DFT results

* cubic tin dioxide (Pa-3): DFT (PBE) average volume per atom 11.5 Å^3/atom [experimental value: SnO2 (P42/mnm): volume = 11.92 Å³/atom (diffraction)]
* NiCu (P-6m2), under biaxial strain of -3% in the (0001) plane: DFT (PBEsol) (remark: doubtful) average DOS within approximately ±0.2 eV of the Fermi level 1.163 states/eV per atom, ΔE vs. the undeformed cell 28.56 meV atom⁻¹, average of the two in-plane principal stresses (tension taken as positive) -14.83 GPa
* MgZnO2 (R-3m): GW (G₀W₀@PBEsol) calculated smallest valence-to-conduction band gap at the same k-point 4.962 eV [experimental value: MgZnO2 (alloy, P63mc): band gap = 4.5 eV (film)]
* Ag2Hg (P6_3/mmc): PET-OMAD-S (machine-learned potential) θD from elastic constants 137.8 K
* Ti2CO2 (I-4m2), on the lattice of Ge2CO2: PBE+D3(BJ) (remark: without LO-TO splitting) highest Γ-point phonon frequency 789 cm-1
* LaNiBN (P4/nmm), -1.5% biaxial strain in the (100) plane: DFT (PBE) average volume per atom 12.9 Å^3/atom [experimental value: unstrained LaNiBN (P4/nmm): volume = 13.29 Å³/atom (diffraction)]
* InGa5P5As (P3m1), +2% [0001] uniaxial strain, lateral dimensions fixed: HSE06@PBE calculated smallest valence-to-conduction band gap at the same k-point 1.270 eV
* Au4PbSnP4 (Amm2), under 1 GPa pressure: r2SCAN meta-GGA DOS at EF 0.318 states/eV per atom
* AlBAs2 (R3m): PET-OMAD-S (machine-learned potential) min. optical phonon freq. at Γ (imag. as negative) 81.64 cm-1
* NiBi2SiO6 (R3): PBEsol0 max. atomic spin moment ms 1.720 μ_B
* TiNi2Au (Fm-3m): PET-OMat-S (machine-learned potential) average volume per atom 13.6 Å^3/atom
* CsGeClI2 (P4/mmm): rev-vdW-DF2 calculated bandgap energy 0.43 eV